Rh-Co compound RhCo4 in I4/mmm / DFT (PBEsol) / net spin moment 1.42 μ_B/atom
yttrium tantalum oxide (YTaO4) in P21 / mBJ (remark: doubtful) / directionally averaged hole effective mass (harmonic mean) 2.101 m₀
lutetium mercury sulfide (Lu2HgS4) in Fd-3m / DFT (PBE) / theoretical density 6.511 g/cm³ / mean nearest-neighbour (NN) spacing 2.622 Å / cell parameter a 11.15 Å / ⟨d⟩ from the Hg site to its 4 NNs 2.598 Å
copper iron hydride (Cu2FeH6) in Fm-3m / DFT (PBEsol) / net spin moment 0.12 μ_B/atom
ScGa2AlN4 in Pm / PET-OMAD-S+D3(BJ) (machine-learned potential) / lowest optical phonon frequency at Γ (imaginary shown as negative) 135.3 cm^-1
Cs2SBrF6 in Fm-3m / DFT (LDA) / density of states N(E) averaged over approximately EF ± 0.2 eV 0.406 states/eV per atom
ScGeGaTe4, 2D sheet / DFT (PBE) / density of states N(E) averaged over approximately EF ± 0.2 eV 0.369 states/eV per atom
SnSi4C5 in P3m1 / GLLB-SC / directionally averaged hole effective mass (harmonic mean) 0.599 m₀
barium lead zirconium oxide (BaPbZr2O6) in Pmm2, -3% biaxial strain in the (001) plane / rSCAN / calculated E_gap 4.15 eV
tungsten molybdenum sulfide (W3MoS8) in Imm2, -2% uniaxial strain along [100] / PBE+D3(BJ) (remark: doubtful) / electron band mass 0.51 m₀
Al2PAs in P3m1, -1% biaxial strain in the (0001) plane / HSE06@PBE / calculated E_gap 1.88 eV
tantalum niobium oxide (Ta3NbO8) in P2/m / DFT (r2SCAN) / density of states N(E) averaged over approximately EF ± 0.4 eV 0.388 states/eV per atom
Sn4Si3C in P3m1 / DFT (PBE) / V/N 25.0 Å³ per atom
niobium vanadium nitride (NbVN2) in Pmm2, +2.25% biaxial strain in the (001) plane / DFT (PBEsol) / V/N 9.9 Å³ per atom
tantalum selenide (TaSe2) in R-3m, on the lattice of TaS2 / PBE+D3(BJ) (remark: without LO-TO splitting) / highest phonon wavenumber at q = 0 (without LO–TO splitting) 287 cm^-1
WTaS3Se in P3m1 / SCAN / density of states N(E) averaged over approximately EF ± 0.2 eV 0.413 states/eV per atom
yttrium tantalum niobium oxide (Y2TaNbO8) in Immm / DFT (PBE) / V/N 13.4 Å³ per atom
calcium tin zinc oxide (CaSn2ZnO4) in I4mm, +1% biaxial strain in the (001) plane / PBE+D3(BJ) / cell parameter a 5.613 Å / lattice parameter c 8.984 Å / theoretical density 4.773 g/cm³ / mean nearest-neighbour (NN) spacing 2.098 Å / shortest Zn–neighbor distance in the first coordination shell 2.009 Å / maximum first-shell Zn–neighbour separation r_max 2.009 Å
AlB3N2As2 in P3m1 / r2SCAN+rVV10 / ΔHf -0.13 eV/atom
Sr2HfSi2O8 in P4bm / DFT (r2SCAN) / electron band mass 0.49 m₀
rock-salt LiCl / DFT (PBE) / ΔHf -1.85 eV/atom; vs measured: formation enthalpy = -408 kJ/mol (298 K)
beta-Si3N4, at 3 GPa / DFT (PBEsol) / V/N 10.4 Å³ per atom; vs measured: Si3N4 (P63/m) at ambient pressure: volume = 10.39 Å³/atom (150 K, diffraction)
Mg2SiO4 in I-42d / DFT (PBE) / V/N 11.6 Å³ per atom; vs measured: Mg2SiO4 (Pnma): volume = 10.34 Å³/atom (diffraction)
InAu2BiSb2 in R3m / revPBE / density of states N(E) averaged over approximately EF ± 0.2 eV 0.448 states/eV per atom
Sn2ZrHfO6 in P4/mmm / DFT (PBE) (remark: doubtful) / electron band mass 0.25 m₀
Mn-Rh-Ga compound Mn2RhGa in P4/mmm / DFT (LDA) / density of states N(E) averaged over approximately EF ± 0.2 eV 0.957 states/eV per atom / Fermi velocity averaged over the Fermi surface 2.441 10⁵ m/s / spin polarization near the Fermi level -26.32 % / maximum spin magnetic moment on a single atom 3.083 μB
Pb4S2SeTe in Pm, +2.25% biaxial strain in the (100) plane / DFT (PBE) (remark: doubtful: the gap is so narrow that the bands may be inverted) / electron band mass 0.40 m₀
Ti-W-Al compound TiWAl10 in P312 / EAM (force field) / c44 15.37 GPa / VRH Poisson's ratio 0.358 / longitudinal wave velocity of the polycrystalline aggregate 4.852 km/s / speed of sound (shear waves, polycrystal) 2.279 km/s / Debye characteristic temperature from elastic data 296.9 K
Al2AsSb in R3m, -2% biaxial strain in the (11-20) plane / DFT (PBE) / elastic strain energy 8.413 meV per atom / ⟨σ∥⟩ (tension positive) -2.483 GPa
Ca2CdSb in Amm2 / DFT (LDA) / ΔHf -0.76 eV/atom
A7 Sb, +2% biaxial strain in the (0001) plane / SevenNet-0 (machine-learned potential) / lowest optical phonon frequency at Γ (imaginary shown as negative) 88.08 cm^-1
Heusler MnCo2Si in Fm-3m / DFT (PBEsol) / cell parameter a 5.560 Å / theoretical density 7.764 g/cm³ / mean nearest-neighbour (NN) spacing 2.407 Å; vs measured: a = 5.646 Å (powder X-ray diffraction)